Experimentally, InSe (phase not stated) has a formation enthalpy of -28.2 kcal/mol, or -0.611 eV/atom (298 K, combustion calorimetry). DFT (r2SCAN) predicts that tetragonal InSe (I4/mmm) has an E_f of -0.6 eV/atom.
DFT (r2SCAN) predicts that Cu2HfO4 (Imma) has an E_f of -1.9 eV/atom.
r²SCANh predicts that rhombohedral Ba₁₃Se₉S₃ (R3) has an E_f of -2.3 eV/atom.
DFT (r2SCAN) gives tetragonal Y₂BeAl₂O₇ (P4̄2₁m) an E_f of -3.4 eV/atom.
r²SCAN+rVV10 predicts that Cu2HgO4 (P42/mmc) has an E_f of -0.4 eV/atom.
In experiments on RbFeO2 (Pbca), the ordered moment is 3.925 μB (for Fe, neutron powder diffraction). r²SCAN+U predicts that monoclinic RbFeO₂ (P2₁/c) has a largest atom-resolved magnetic moment of 3.68 Bohr magnetons, a magnetization of 0.00 T and a FM stabilisation energy against the most favourable competing order of -328 meV per magnetic atom.
DFT (r2SCAN) predicts that orthorhombic Zn₂RhO₄ (Imma) (spin-unpolarized) has a mass density of 6.52 g/cm3, a cohesive energy of 4.10 eV/atom and a density of states at the Fermi level of 0.731 per eV per atom.
In the lab, VO(AsO4) (P21/c) shows a volume of 11.92 Å³/atom (298 K, diffraction). r²SCAN+rVV10 gives tetragonal VO(AsO₄) (P4/n) a V/N of 11 Å3/atom.
DFT (r2SCAN) predicts that BaRh2SiS6 (P21/c) has a V/N of 22 Å3/atom.
LAK predicts that monoclinic K₂Na₃SiP₃ (P2₁/c) has an E_f of -0.5 eV/atom.
r²SCAN+rVV10 gives triclinic InNbTe₃ (P1̄) (remark: the magnetic order is undecided) a largest atom-resolved magnetic moment of 0.16 Bohr magnetons, a magnetization of 0.00 T, a modulus of the electron spin polarization P(E_F) of 2 % and a FM stabilisation energy against the most favourable competing order of 0.0 meV per magnetic atom.
DFT (r2SCAN) predicts that the (010) surface of HgCd2TeSe2 (Imm2) has a surface energy γ of 0.2 J/m^2.
DFT (r2SCAN) predicts that TiMo4Ga2 (R-3m) has an E_f of 0.1 eV/atom.
When MnF2 (P42/mnm) is measured, the density is 3.98 g/cm³ (given as specific gravity) and the cohesive energy is 294 kcal/mol (total bonding energy per mole of formula units). DFT (r2SCAN) gives rutile-type MnF₂ a mass density of 3.95 g/cm3, a ΔE vs. competing phases of -158 meV atom⁻¹ and a cohesive energy of 4.55 eV/atom.
DFT (r2SCAN) gives HfSe (P-6m2) an E_f of -1.3 eV/atom.
DFT (r2SCAN) predicts that tetragonal CrMn₄B₃ (I4/mcm) has an E_f of -0.3 eV/atom.